| compound | space group | system | measured | theory | result |
|---|---|---|---|---|---|
| cubic Co | Fm-3m | - | Young's modulus = 199.7 GPa (β (fcc), 298 K), C11 = 225 GPa (298 K); Co (P63/mmc): shear modulus = 80 GPa (298 K) | DFT (PBE) | density of states N(E) averaged over approximately EF ± 0.2 eV 1.192 states/eV per atom; Fermi velocity averaged over the Fermi surface 3.672 10⁵ m/s; spin polarisation in the vicinity of the Fermi level -74.48 %; Hill shear modulus 101.5 GPa; VRH Young's modulus 263.0 GPa; elastic constant C11 292.7 GPa |
| monoclinic GeSiCSn | Cm | under biaxial strain of -0.75% in the (001) plane | - | DFT-LDA | density of states N(E) averaged over approximately EF ± 0.2 eV 0.284 states/eV per atom |